Computed values

wurtzite GaN (P6<sub>3</sub>mc), +1% (0001) biaxial strain
functional: PET-MAD-S 1.6 (machine-learned potential)
volume: 11.5 Å³/atom
observed: unstrained GaN (P63mc): volume = 11.52 Å³/atom (diffraction)

AuPb<sub>4</sub> (Ccce)
functional: GGA-PBEsol
volume: 28.2 Å³/atom

Ag<sub>4</sub>Cu<sub>3</sub>Al (Pmm2), +2% (100) biaxial strain
functional: EAM (force field)
volume: 15.7 Å³/atom

As<sub>2</sub>STe<sub>2</sub> (Cm)
functional: r2SCAN+D3(BJ)
volume: 26.9 Å³/atom

Hf<sub>2</sub>TiNbN<sub>4</sub> (R3m)
functional: r2SCAN meta-GGA
volume: 10.9 Å³/atom

Sn3Si4Ge7 (R3m), +0.5% biaxial strain in the (0001) plane
functional: r2SCAN meta-GGA
volume: 24.6 Å³/atom

Ge<sub>3</sub>N<sub>4</sub> (P31c), ε_[0001] = +2.4%, uniaxial
functional: SevenNet-0 (machine-learned potential)
volume: 12.9 Å³/atom

IrCoSi<sub>2</sub> (P2<sub>1</sub>), +1.2% (001) biaxial strain
functional: MACE-MPA-0+D3(BJ) (machine-learned potential)
volume: 11.9 Å³/atom

MoCo2Al (Fm-3m)
functional: DFT-LDA
volume: 11.9 Å³/atom

cubic PbZrO<sub>3</sub> (Pm-3m)
functional: PET-OMAD-S (machine-learned potential)
volume: 14.2 Å³/atom
observed: PbZrO3 (Pbam): volume = 14.27 Å³/atom (100 K, diffraction)

MoWAs2I2 (P-6m2)
functional: rev-vdW-DF2
volume: 21.7 Å³/atom

Ta6CN2 (P312), -0.8% biaxial strain in the (10-10) plane
functional: r2SCAN meta-GGA
volume: 13.3 Å³/atom

orthorhombic NiGe, -1% (010) biaxial strain
functional: MACE-MPA-0 (machine-learned potential)
volume: 13.7 Å³/atom
observed: unstrained NiGe (Pnma): volume = 13.40 Å³/atom (diffraction)

SnSi3O8 (C2/m), -1% uniaxial strain along [010]
functional: rigid-ion Morse (force field)
volume: 9.1 Å³/atom

GaAl<sub>7</sub>N<sub>8</sub> (P3m1), -2.25% (0001) biaxial strain
functional: GGA-PBE
volume: 10.4 Å³/atom

NiCu<sub>4</sub> (R-3m), ε_[0001] = -2.4%, uniaxial
functional: GGA-PBEsol
volume: 10.9 Å³/atom

Al<sub>5</sub>BN<sub>6</sub> (P3m1)
functional: LAK
volume: 9.8 Å³/atom

NaSr<sub>2</sub>CBr (P4mm), ε_[100] = -0.75%, uniaxial
functional: PET-MAD-S 1.6 (machine-learned potential)
volume: 29.4 Å³/atom

ZrO2 (Pca21)
functional: GGA-PBE
volume: 11.6 Å³/atom
observed: volume = 11.28 Å³/atom (diffraction)

AgMnVO5 (Pmn21)
functional: PBE+U
volume: 14.0 Å³/atom

NiBr<sub>2</sub> (P-3m1), P = 3 GPa
functional: rVV10
volume: 22.0 Å³/atom
observed: NiBr2 (R-3m) at ambient pressure: volume = 24.21 Å³/atom (diffraction)

MgZnO2 (Cm), Cm order
functional: DFT-LDA
volume: 11.6 Å³/atom

Fe<sub>3</sub>CoNi<sub>2</sub> (C2/m), ε_[001] = -1%, uniaxial
functional: EAM (force field)
volume: 11.3 Å³/atom

Au2Pb (Fd-3m)
functional: MACE-MPA-0 (machine-learned potential)
volume: 22.5 Å³/atom
observed: volume = 20.75 Å³/atom (diffraction)

MgCdZn4O6 (Cm)
functional: GGA-PBE
volume: 13.0 Å³/atom

alpha-PbF<sub>2</sub>
functional: r2SCAN+SOC
volume: 16.0 Å³/atom
observed: volume = 15.91 Å³/atom (diffraction)

Pb<sub>5</sub>SnS<sub>4</sub>Se<sub>2</sub> (C2/m), ε_[010] = +1.5%, uniaxial
functional: PET-OMAD-S (machine-learned potential)
volume: 26.3 Å³/atom

CuPt-ordered GaAlAs<sub>2</sub> (R3m), ε_[1-100] = +3%, uniaxial
functional: GGA-PBE
volume: 24.2 Å³/atom

In<sub>4</sub>P<sub>3</sub>As (Cm), +1% (001) biaxial strain
functional: rSCAN
volume: 26.6 Å³/atom

Y<sub>3</sub>ScO<sub>6</sub> (R3)
functional: PET-OMAD-S (machine-learned potential)
volume: 13.5 Å³/atom

Cr<sub>3</sub>Ge (Cmmm)
functional: GGA-PBEsol
volume: 12.0 Å³/atom

NiFe (Pm-3m)
functional: GGA-PBEsol
volume: 11.1 Å³/atom
observed: NiFe (P4/mmm): volume = 11.49 Å³/atom (diffraction)